DFT results

Calculations on Al2NP (R3m) (-0.8% biaxial strain in the (0001) plane) with PBE+D3(BJ) yield a volume per atom of 15 Å3/atom.

Calculations on 2H-SiC (P63mc) (started as wurtzite) with GW (G0W0@LDA) yield a calculated minimum vertical band gap of 5.010 eV. As measured, SiC (cubic, F-43m) has a smallest direct gap of 6.0 eV (300 K).

With GGA-PBEsol, we obtain for SrAl4 (I4/mmm) an elastic constant C33 of 126.5 GPa, an elastic constant C44 of 18.05 GPa, a Poisson's ratio (Voigt–Reuss–Hill average) of 0.322, a polycrystalline longitudinal sound velocity of 5.454 km/s, an aggregate shear-wave velocity VS of 2.796 km/s and a θD^el of 334.0 K.

Calculations on rock-salt magnesium selenide with revPBE yield a calculated electronic band gap of 1.9 eV. Measurements on MgSe (zinc blende, F-43m) find a band gap of 4.05 eV (300 K).

Calculations on NaSe₂Y (R3̄m) with GGA-PBEsol yield an ε(0) of 14.

Calculations on alpha-Sn (Fd-3m) (+2.4% biaxial strain in the (111) plane) with r2SCAN+rVV10 yield a volume per atom of 36 Å3/atom. When unstrained Sn (Fd-3m) is measured, the volume is 34.19 Å³/atom (diffraction).

Calculations on face-centered cubic rhodium with BLYP yield a near-Fermi-level density of states (DOS, window half-width ≈ 0.4 eV) of 1.639 states/eV per atom.

With PET-MAD-S 1.6+D3(BJ) (machine-learned potential), we obtain for beta-lithium nitride (under uniaxial strain of -1.5% in the [11̄00] direction) a volume per atom of 8 Å3/atom. In experiments on unstrained Li3N (P6/mmm), the volume is 11.36 Å³/atom (diffraction).